tetragonal ordered Mg₀.₅Cd₀.₅PbN₂ (No. 82) | DFT-HSE06 | enthalpy of formation: 0.5 eV atom⁻¹
cubic Cs₂CdSnBr₆ (No. 225) | BEEF-vdW | B0: 21 GPa
tetragonal ordered AlAs₀.₂Sb₀.₈ (No. 82), at 1.5 GPa | DFT-r2SCAN | unit-cell parameter a: 9.534 Å | unit cell dimension c: 6.032 Å | calculated density: 4.221 g/cc | mean NN distance: 2.555 Å | shortest Sb nearest-neighbour distance: 2.644 Å | longest Sb–neighbour distance in the first coordination sphere: 2.657 Å
cristobalite-like GeSe₂ (No. 122) | DFT-r2SCAN | hole effective mass mh* harmonically averaged over directions: 0.503 m_0
CsBaP (P4/nmm) | WC (remark: doubtful: it includes the strain energy of another functional's geometry) | enthalpy of formation: -0.7 eV atom⁻¹
tetragonal ordered Mg₀.₄Zn₀.₆Se (No. 139) | DFT-HSE06 (remark: doubtful: it includes the strain energy of another functional's geometry) | enthalpy of formation: -0.9 eV atom⁻¹
NaGaPH (P3m1) | DFT-PBEsol (remark: without LO-TO splitting) | maximum zone-center phonon frequency (no LO-TO splitting): 1515 cm⁻¹
rhombohedral PdPt₃As₈ (No. 148) | PET-OMAD-S (machine-learned potential) | transverse acoustic velocity vT in polycrystalline form: 2.681 km/s | Debye temperature from elastic constants: 339.6 K
hexagonal Be₃N₂ (No. 194) | DFT-HSE06 | calculated electronic band gap: 4.6 eV; vs experiment: Be3N2 (Ia-3): band gap 3.8 eV (film, ellipsometry)
beta-MnB, +2% biaxial strain in the (100) plane | PET-OMat-S (machine-learned potential) | wavenumber of the lowest-lying optical phonon at the Brillouin zone centre (negative if imaginary): 221.8 cm⁻¹
SrMnCoP2 (I-4m2) | DFT-PBEsol | enthalpy of formation: -0.9 eV atom⁻¹
CdZn2S3 (I-4m2) | PET-OMAD-S (machine-learned potential) | volume per atom: 21 Å³ per atom